DFT results

With DFT (PBEsol), we obtain for Rb2VMnF6 (Fm-3m) (remark: without LO-TO splitting) a top zone-centre optical mode of 463 cm-1.

Calculations on CdSe (R3m) with HSE06 hybrid DFT yield a length of lattice vector a of 4.347 Å, a lattice parameter c of 53.17 Å, a theoretical density of 5.479 g/cm3, an average distance from each atom to its closest neighbor of 2.660 Å, a shortest Se–X distance (X in the first shell) of 2.659 Å and a maximum first-shell Se–neighbour separation r_max of 2.665 Å. Measurements on CdSe (P63mc) find a density of 5.74 g/cm³ (300 K).

With DFT-LDA, we obtain for SnMoTe4 (Pmmn) a density of states within about 0.4 eV of the Fermi energy of 0.618 states/eV per atom.

Calculations on Co2NiZnN (P4/mmm) with SCAN (remark: doubtful: the cells may be in different spin or electronic states, so their differences needn't come from the stated change) yield a density of states within about 0.2 eV of the Fermi energy of 0.227 states/eV per atom, a spin polarization ratio near the Fermi energy of -1.71 % and a highest spin magnetic moment among all atomic sites of 1.369 μ_B.

Calculations on L12 TiPd3 (Pm-3m) (+0.75% biaxial strain in the (111) plane) with MEAM (force field) yield a mean atomic volume of 15.0 A^3/atom. Experimentally, unstrained TiPd3 (Pm-3m) has a volume of 13.94 Å³/atom (diffraction).

Calculations on MgZr (P-3m1) with DFT (PBEsol) yield a ρλ along the c-axis of 21.75 10⁻¹⁶ Ω m².

Calculations on SrSnO3 (R-3) with r2SCAN meta-GGA yield a theoretical density of 5.708 g/cm3, an average distance from each atom to its closest neighbor of 2.144 Å, a length of lattice vector a of 5.621 Å, a lattice parameter c of 16.22 Å and a mean Sr–neighbor distance (6 nearest neighbors) of 2.537 Å. Measurements on SrSnO3 (perovskite, Pnma) find a density of 6.434 g/cm³ (from unit-cell volume).

Calculations on Ta3S (Pm-3n) with SevenNet-l3i5 (machine-learned potential) yield a formation enthalpy of -0.01 eV atom⁻¹.

Calculations on MgBeZn2Se4 (R3m) with HSE06 hybrid DFT yield a theoretical density of 4.451 g/cm3, an average distance from each atom to its closest neighbor of 2.390 Å, a length of lattice vector a of 3.973 Å, a lattice parameter c of 39.29 Å and an average Se-site bond length (4 nearest neighbors) of 2.443 Å.

With r2SCAN meta-GGA, we obtain for Sr3ZnN (Pm-3m) a formation enthalpy of -0.40 eV atom⁻¹.

With SevenNet-0 (machine-learned potential), we obtain for KPO3 (R3m) an elastic stiffness coefficient c44 of 2.94 GPa, an isotropic Poisson ratio (VRH) of 0.345, a vL (polycrystal) of 2.811 km/s, an aggregate shear-wave velocity VS of 1.368 km/s and a ΘD (elastic) of 172.6 K.

Calculations on Y3SiC (Pm-3m) (in the Sc3SiC lattice) with HSE06 hybrid DFT yield a density of states within about 0.2 eV of the Fermi energy of 0.263 states/eV per atom.